DFT results

r2SCAN predicts that Ni2PrCaO6 (space group P21/m, no. 11) has a shear modulus of elasticity of 76 GPa and a Young's modulus (Y) of 200 GPa.
PBEsol+DMFT at 600 K with J = 0 eV and a fixed double counting, paramagnetic gives gamma-TiAl (space group P4/mmm) (j: 0.0, double counting: fixed, bands: pbesol, kelvin: 600) a paramagnetic DMFT band gap of 0.0 eV, a DFT+DMFT mass enhancement factor of 1.18, a Sommerfeld coefficient γ per formula unit from DMFT of 4.7 mJ/(mol K²), a maximum single-axis long-lived local moment of the paramagnetic phase from DMFT of 0.13 μ_B and a largest unscreened (instantaneous) local moment along one axis within DMFT of 1.48 μ_B. Experimentally, TiAl (phase not stated) has a band gap of 0 eV (metallic, no gap).
G0W0 with the Bethe-Salpeter equation (from r²SCAN) predicts that wolframite-type magnesium wolframate (space group P2/c, no. 13) has a calculated optical gap E_opt from G_0W_0 plus the Bethe-Salpeter equation of 4.30 eV, a lowest direct exciton energy (G0W0+BSE) of 4.34 eV and a calculated excitonic binding energy entering the optical bandgap of 1.08 eV. Experimentally, MgWO4 (P2/c) has a band gap of 4.06 eV (wolframite, monoclinic).
r2SCAN predicts that Na2BeCl4 (space group Pnma) has a shear modulus of elasticity of 10 GPa and a Young's modulus (Y) of 26 GPa.